Computed values

YNaS2 [R-3m] | DFT-PBEsol | length of lattice vector a: 3.934 angstrom | unit-cell edge length c: 19.75 angstrom | mass per unit volume: 3.312 g/cm^3 | mean nearest-neighbour (NN) spacing: 2.765 angstrom | average nearest-neighbor distance around Y (CN = 6): 2.722 angstrom [experiment: a = 3.968, c = 19.89 Å (powder, diffraction)]
AgNaCO3 [P63/mmc] | DFT-PBE (remark: doubtful: the cell and its end members may not have kept one structure) | mixing enthalpy with respect to P63/mmc Na2CO3 and P63/mmc Ag2CO3: -25.65 meV per atom
GaIn4As5 [Cm] | DFT-r2SCAN | length of lattice vector a: 7.382 angstrom | unit-cell parameter b: 4.264 angstrom | unit-cell edge length c: 17.56 angstrom
V2Ti2HfN5 [Immm] | DFT-PBEsol | theoretical bandgap energy: 0.00 eV
YSc2N3 [Cmcm], (001) surface, 11.7 Å film | DFT-PBEsol | electron affinity (EA): 3.28 eV
Al12Ta(001) surface [Im-3], 11.5 Å thick film | DFT-PBE | specific surface energy: 1.05 J m⁻²
B2 AlCo | revPBE | average DOS within approximately ±0.2 eV of the Fermi level: 0.395 states/eV per atom
GaAl7Au4 [P-43m] | DFT-PBE | volume: 18.6 Å3/atom